Calculated properties

When tetragonal HgI [I4/mmm, tetragonal] is calculated with evGW0@r2SCAN, the calculated VBM–CBM gap is 2.07 eV. As measured, it has a band gap of 2.37 eV (at 300 K, by optical absorption, on a single crystal).
When tetragonal PdNi₃ [I4/mmm, tetragonal] (on the lattice of Pt3Pd) is calculated with BLYP, the calculated VBM–CBM gap is 0.00 eV.
When hexagonal Al₅NiY₃ [P6̄2m, hexagonal] is calculated with r2SCAN, the calculated VBM–CBM gap is 0.00 eV.
When CaOs2Al3 [P4/mmm] is calculated with r2SCAN+SOC, the calculated VBM–CBM gap is 0.00 eV.
When trigonal Al₂Mo₃V₃C₄ [P3̄m1, trigonal] is calculated with HSE06, the calculated VBM–CBM gap is 0.00 eV.
When bcc SF₆ (at 4 GPa) is calculated with r2SCAN+D3(BJ), the calculated VBM–CBM gap is 7.44 eV.
We ran SCAN0 on rhombohedral SnBaK₂I₆ [R3, rhombohedral] and found that its calculated VBM–CBM gap is 4.47 eV.
We ran HISS on cubic CuPtCoTi [F4̄3m, cubic] and found that its calculated VBM–CBM gap is 0.00 eV.
We ran MGGAC on monoclinic Zn₂Mg₃O₅ [C2/m, monoclinic] (+1.5% biaxial strain in the (010) plane, other dimensions held) and found that its calculated VBM–CBM gap is 3.35 eV.
We ran DD-r2SCANH on monoclinic Zn₄SSe₂Te [Cm, monoclinic] and found that its calculated VBM–CBM gap is 2.36 eV.
We ran HSE12s on BaZnIn2Ge [Imm2] and found that its calculated VBM–CBM gap is 0.00 eV.
We ran HSE06 on rhombohedral Hf₃N [R3̄c, rhombohedral] and found that its calculated VBM–CBM gap is 0.00 eV.
We ran HSE06 on tetragonal Au₂Pt₄CdMg₅ [I4/mmm, tetragonal] and found that its calculated VBM–CBM gap is 0.00 eV.
We ran LDA on rhombohedral MoV₄ [R3̄m, rhombohedral] (at 12 GPa) and found that its calculated VBM–CBM gap is 0.00 eV.
When ZnAgF₃ fluoroperovskite (on the lattice of KZnF3) is calculated with HSE06, the calculated VBM–CBM gap is 3.89 eV.
We ran r2SCAN0 on Sr3SeO6 [R-3] (on the lattice of Ba3SeO6) and found that its calculated VBM–CBM gap is 4.74 eV.
We ran rSCAN on cubic InTe [Fm3̄m, cubic] (+2.4% biaxial strain in the (111) plane) and found that its calculated VBM–CBM gap is 0.00 eV. Experiment gives unstrained InTe (tetragonal TlSe-type, I4/mcm) a band gap of 0.4 eV (77 K, scanning tunnelling spectroscopy).
When monoclinic La₃SbBiAs [C2/c, monoclinic] (at 2 GPa) is calculated with LDA, the calculated VBM–CBM gap is 0.00 eV.
When V4ZnGeC2 [P-6m2] is calculated with HSEsol, the calculated VBM–CBM gap is 0.00 eV.
We ran HSE06 on ramsdellite TiO2 [Pnma] (+2.4% biaxial strain in the (100) plane) and found that its calculated VBM–CBM gap is 4.04 eV. When unstrained TiO2 (anatase, I41/amd) is measured, the band gap is 3.2 eV (bulk value).
When orthorhombic ZnCu₂SiSe₂Te₂ [Fmm2, orthorhombic] is calculated with HISS, the calculated VBM–CBM gap is 1.37 eV.
We ran HSE06 on CdGa2O4 [Fd-3m] (on the lattice of CdIn2O4) and found that its calculated VBM–CBM gap is 2.16 eV.
We ran evGW0@PBEsol on rhombohedral Sc₂Se₃ [R3̄c, rhombohedral] and found that its calculated VBM–CBM gap is 2.60 eV. Experiment gives Sc2Se3 (Fddd) a band gap of 2.13 eV.
We ran LDA on monoclinic Co₃Sc₂LuC₆ [C2, monoclinic] and found that its calculated VBM–CBM gap is 0.00 eV.